Simulation summary

Q: What does r2SCAN+U fit to orders, Monte Carlo give for Cs3CrF5 (P4/mbm, tetragonal) (transition: Curie)?
A: The Curie temperature by the fit to orders is 41 K.

Q: What does r2SCAN+U, with Yb³⁺ and U = 5 eV give for ytterbium disilicate (C2/m, monoclinic) (U: 5, valence: 3)?
A: The band gap with the 4f electrons by r2SCAN+U is 3.21 eV.

Q: What does r2SCAN give for Ti2Be2CN2 (R-3m)?
A: The magnetic moment is 0.00 μB per atom.

Task: estimate the PBE result for Pr2MgGe2 (P4/mbm, tetragonal).
Answer: bulk modulus 64 GPa

Task: estimate the r2SCAN result for CdTa2O6 (P42/mnm).
Answer: volume 12.4 Å³ per atom

Experiment gives LuVO3 (Pnma) an ordered moment of 1.18 μB (distorted perovskite, for V, 4.2 K, neutron diffraction).
Task: estimate the r2SCAN result for LuVO3 (Pnma, orthorhombic).
Answer: largest atomic moment 1.50 μB, magnetisation 0.43 T and lead of parallel spins over the best other order 8 meV per magnetic atom

Experimentally, MnO (fcc, Fm-3m) has a Curie-Weiss temperature of -610 K.
Q: What does r2SCAN+U fit to orders give for manganese(II) oxide (I-4m2, tetragonal) (transition: Néel)?
A: The mean-field Néel temperature by the fit to orders is 419 K, the Curie-Weiss temperature by the fit to orders is -1128 K, the magnon bandwidth by the fit to orders is 79 meV and the magnon speed by the fit to orders is 27.3 km/s.

Q: What does r2SCAN+U give for BaCdCo2O5 (P4mm, tetragonal)?
A: The largest atomic moment is 2.76 μB, the magnetisation is 0.12 T, the size of the spin polarisation at Fermi level is 51 % and the lead of parallel spins over the best other order is -74 meV per magnetic atom.

Task: estimate the r2SCAN result for KMnRhS3 (R-3m).
Answer: largest atomic moment 4.03 μB, magnetisation 0.00 T and lead of parallel spins over the best other order -160 meV per magnetic atom

Task: estimate the r2SCAN result for LiMn3CrTe5 (C2/m, monoclinic).
Answer: formation energy -0.60 eV per atom

Task: estimate the r2SCAN+U result for Ca2CrRuO6 (P21/m, monoclinic).
Answer: volume 11.1 Å³ per atom

Task: estimate the r2SCAN linear response result for Fe3Cl8 (P1, triclinic) (transition: Curie).
Answer: Curie-Weiss temperature by linear response -228 K, magnon bandwidth by linear response 48 meV and spin-wave stiffness by linear response 126 meV Å²

Q: What does HSE06 give for KMn2InTe4 (I-42m, tetragonal)?
A: The theoretical least direct gap is 2.51 eV.

Task: estimate the r2SCANh result for CsMg2Se2Br (Pmc21).
Answer: formation energy -1.65 eV per atom

Task: estimate the r2SCAN result for Cs2ThMoO6 (Fm-3m).
Answer: density 7.15 g/cm³, energy above competing phases 258 meV/atom and cohesive energy 5.60 eV/atom

Task: estimate the rev-vdW-DF2 result for Hf2SeS3 (P-3m1).
Answer: energy to give off solid S 1.55 eV per atom and mass that the first step gives off as S 4.5 %

Q: What does HSE06 give for NaMgCd3P3 (R-3m, rhombohedral)?
A: The theoretical least direct gap is 0.91 eV.

Q: What does r2SCAN+rVV10 give for cesium tetrafluoroargentate(III) (I4/mcm, tetragonal)?
A: The density is 4.50 g/cm³, the energy above competing phases is 32 meV/atom and the cohesive energy is 3.18 eV/atom.

Q: What does r2SCAN+rVV10 give for La2CuGa3 (P6/mmm, hexagonal)?
A: The bulk modulus is 73 GPa.

Q: What does PBE give for VMnFe4Si2 (I41/amd, tetragonal)?
A: The formation energy is -0.42 eV per atom.

In experiments on MgAl2S4 (Pnma), the band gap is 4.33 eV (single crystal, 13 K, optical absorption).
Q: What does HSE06 give for magnesium thioaluminate (Pc, monoclinic)?
A: The theoretical least direct gap is 4.91 eV.

Q: What does r2SCAN+rVV10 give for ZnSi4P4Br2 (Pm, monoclinic)?
A: The formation energy is -0.34 eV per atom.

Q: What does HSE06 give for calcite (calcium carbonate)?
A: The magnetic moment is 0.00 μB per atom.

Task: estimate the r2SCAN result for ScZrTaB6 (R3m, rhombohedral).
Answer: volume 9.7 Å³ per atom

In experiments on Zn3V4(PO4)6 (P-1), the volume is 10.95 Å³/atom (diffraction).
Q: What does r2SCAN+U give for Zn3V4(PO4)6 (P-1, triclinic)?
A: The volume is 11.0 Å³ per atom.

When LiGaSe2 (Pna21) is measured, the volume is 22.98 Å³/atom (diffraction).
Q: What does PBE give for β-NaFeO2-type lithium gallium selenide?
A: The volume is 24.1 Å³ per atom.

Q: What does PBE give for Hf3Ta2V2O13 (C2/m)?
A: The volume is 13.1 Å³ per atom.

Q: What does HSE06 give for RbAg2Cl3 (Immm, orthorhombic)?
A: The volume is 27.8 Å³ per atom.

Q: What does r2SCAN+U give for NiPdO3 (R-3, rhombohedral)?
A: The formation energy is -0.86 eV per atom.

Task: estimate the DD-r2SCANH with spin-orbit coupling result for NaAuCO3 (Pnma, orthorhombic).
Answer: theoretical band gap 2.94 eV

Q: What does r2SCANh give for RbSbO3 (Pm-3m, cubic)?
A: The density is 6.61 g/cm³ and the energy above competing phases is 155 meV/atom.

Task: estimate the HSEsol result for Mg3BePo4 (I-42m, tetragonal).
Answer: theoretical band gap 1.81 eV